Computed values

Within HSE, the (11-20) surface of Ca2SeTe (R-3m) (4.4 Å film) is found to have a calculated band gap of 3.13 eV. Measurements on bulk Si3N4 (amorphous) find a band gap of 5.0 eV (stoichiometric). The (0001) surface of beta-Si3N4 (P63/m) (4.4 Å film) was studied in PBE+D3(BJ), where its calculated band gap equals 1.25 eV. The (111) surface of cubic BaCl2 (Fm-3m) (17.1 Å film) was studied in PBE0@PBE, where its calculated band gap equals 7.36 eV. The (001) facet of Ruddlesden-Popper Ba2ZrO4 (I4/mmm) (thickness t = 20.2 Å) was studied in HSE06@PBE, where its calculated band gap equals 4.18 eV. Hg1 S1 Se1 Zn1 (R3m) was studied in GGA-PBE, where its calculated band gap equals 0.27 eV. As measured, YN (Fm-3m) has a band gap of 1.5 eV. rock-salt yttrium(III) nitride was studied in HSE06@PBE, where its calculated band gap equals 1.23 eV. Within PBE+D4, the (11-20) facet of Al2 Ga1 N1 P2 (P3m1) (thickness t = 5.5 Å) is found to have a calculated band gap of 0.67 eV. Experimentally, NaYS2 (R-3m) has a band gap of 4.01 eV (doped, band edge in photoluminescence excitation). Within PBE0@PBE, the (11-20) facet of sodium yttrium sulfide (NaYS2) (R-3m) (thickness t = 6.0 Å) is found to have a calculated band gap of 3.64 eV. The (001) surface of HfZrO4 (P21/c) (8.0 Å film) was studied in revTPSS, where its calculated band gap equals 3.61 eV. α-caesium lead chloride was studied in HSE06@PBE, where its calculated band gap equals 2.65 eV. As measured, bulk Te (P3221) has a band gap of 0.33 eV. Within revPBE, the (10-11) facet of t-tellurium (thickness t = 5.3 Å) is found to have a calculated band gap of 0.00 eV. Within r²SCAN, the (100) facet of Ga1 In2 Te3 (Immm) (thickness t = 4.3 Å) is found to have a calculated band gap of 0.00 eV.